hybrid DFT (HSE06) predicts that 1:2 ordered perovskite Ba$_{3}$CoNb$_{2}$O$_{9}$ has a total magnetic moment per atom of 0.2 Bohr magnetons per atom. Experimentally, it has a saturation moment per atom of 0.1 μB (powder, in a saturating field, 0.5 K, SQUID magnetometry).

DFT (r2SCAN) predicts that CoAgNi$_{4}$Al$_{8}$ [P2/m] has a heat of formation of -0.5 eV atom⁻¹.

vdW-DF predicts that C$_{2}$H$_{8}$BrN [C2/m] has an electron effective mass of 0.97 mₑ.

PBEsol+DMFT gives Mn$_{3}$Co$_{4}$Al [Cmmm] (33% unlike-species pairs, Cmmm ordering) a largest screened d-shell local moment in the paramagnetic phase of 3.231 μB and a max. instantaneous d moment of 3.463 μB.

DFT (LDA) predicts that RuAl$_{2}$ [Fm-3m] has a bulk modulus B$_{0}$ of 136 GPa.

PBEsol+U predicts that Na$_{3}$Mg$_{4}$Y [P4/mmm] has an electronic density of states near the Fermi level (within about 0.2 eV) of 0.685 states/eV per atom.

DFT-PBEsol gives UO3 [P6/mmm] a harmonic average of the effective mass of holes over crystal directions of 0.807 mₑ, a Hill-averaged shear modulus G$_{H}$ of 39.59 GPa, a VRH-averaged elastic modulus E of 112.0 GPa, an elastic stiffness c11 of 318.1 GPa and an elastic stiffness c12 of 308.7 GPa.

WC predicts that LuNiSb [F-43m] (at the lattice parameters of ScNiSb) has a maximum site-projected spin moment of 0.000 μB.

hybrid DFT (HSE06) gives Mg$_{6}$SnO$_{8}$ [Fm-3m] (under biaxial strain of -0.75% in the (001) plane) an electron effective mass of 0.35 mₑ.

GW (G₀W₀@HSE06) predicts that 2H-ZnSe (ε_[1-100] = -2.25%, uniaxial) has a calculated E$_{g}$ (direct) of 2.820 eV. When unstrained ZnSe (wurtzite, P63mc) is measured, the band gap is 2.83 eV.

B3PW91 predicts that ordered Cs$_{1.5}$Rb$_{0.5}$S [P-4m2] has a calculated energy band gap of 3.2 eV.

HSE06+D3 gives ZrSn$_{2}$S$_{4}$Se$_{2}$ [C2/m] (under biaxial strain of +1.5% in the (001) plane) a calculated E$_{g}$ (direct) of 1.320 eV, a total energy per atom referenced to zero strain of 4.638 meV per atom and a direction-averaged in-plane stress σ$_{ip}$ (positive for tension) of 2.026 GPa.

hybrid DFT (HSE06) gives InLu5N6 [C2/m] a calculated energy band gap of 1.7 eV.

vdW-DF-C09 gives CdGeO$_{2}$ [Cm] an electron effective mass of 0.46 mₑ.

DFT-PBEsol predicts that Ba$_{3}$ZnO$_{4}$ [Amm2] has a strong-absorption onset (α = 10 μm⁻¹) of 3.615 eV, a reflectance R at λ = 589 nm of 15.19 %, a refractive index at a wavelength of 589 nm of 2.275, an Im(ñ) at 589 nm of 0.068, a refractive index at a wavelength of 193 nm of 1.821 and an Im(ñ) at 193 nm of 1.033.

hybrid DFT (HSE06) predicts that Hf$_{2}$NbVN$_{4}$ [P-1] (80% unlike-species pairs, P-1 ordering) (remark: doubtful: it includes the strain energy of another functional's geometry) has a relative energy E$_{rel}$ (reference: Cm ordering) of -8.145 meV per atom.

DFT (r2SCAN) predicts that RbKAuBr$_{4}$ [Pmmm] has a lattice parameter a of 4.387 angstrom, a b-axis lattice constant of 7.460 angstrom, a c of 7.711 angstrom, a density of 4.219 g cm⁻³ and an average nearest-neighbour interatomic distance of 2.833 angstrom.

PET-MAD-S 1.6 (machine-learned potential) predicts that W$_{4}$VB$_{6}$ [Cmmm] has a Hill-averaged shear modulus G$_{H}$ of 181.6 GPa, a VRH-averaged elastic modulus E of 443.4 GPa, a Poisson's ratio (Voigt–Reuss–Hill average) of 0.220, a longitudinal wave speed c$_{L}$ in a polycrystal of 6.173 km/s, a transverse elastic wave velocity in the polycrystal of 3.696 km/s and an elastic-constant Debye temperature T$_{D}$ of 571.6 K.

DFT-PBEsol predicts that HgInAs [C2/m] has a mean bond length between the As site and its 8 nearest neighbours of 3.035 angstrom.

PBEsol+U predicts that a free-standing 2D crystal of AmOBr has an E$_{vac}$ − E$_{VBM}$ of 6.5 eV.

r2SCAN+rVV10 gives BaCd3O4 [Cmmm] a calculated energy band gap of 0.0 eV.

WC predicts that BaPbTa$_{2}$O$_{6}$ [P4/mmm] has an electronic density of states near the Fermi level (within about 0.2 eV) of 0.345 states/eV per atom.

GAM gives CaCuF6 [R-3] a total magnetic moment per atom of 0.1 Bohr magnetons per atom.

vdW-DF2 predicts that ordered Ta$_{0.5}$Nb$_{0.5}$As [Imm2] (under biaxial strain of -2.4% in the (001) plane) has a total energy per atom referenced to zero strain of 18.00 meV per atom and a direction-averaged in-plane stress σ$_{ip}$ (positive for tension) of -6.454 GPa.